Within r2SCAN+rVV10, monoclinic Al2Cu2SSe3 (C2) is found to have a volume of 21 Å³/atom. Within r2SCAN, cubic BaI2 (Fm-3m) is found to have a volume of 48 Å³/atom. In the lab, BaI2 (Pnma) shows a volume of 42.18 Å³/atom (diffraction). Within r2SCAN, tetragonal CMo2Si2Th (P4/mmm) is found to have a volume of 16 Å³/atom. CaRh3B2 (P6/mmm) was studied in r2SCAN, where its volume equals 13 Å³/atom. Experiment gives it a volume of 12.98 Å³/atom (diffraction).